1. TiTa2NbC4 (I-4m2): GGA-PBEsol intrinsic resistivity at 300 K 17.0 μΩ·cm
2. bcc Mo: PW91 V/N 15.9 Å³ per atom [experiment: volume = 15.59 Å³/atom (diffraction)]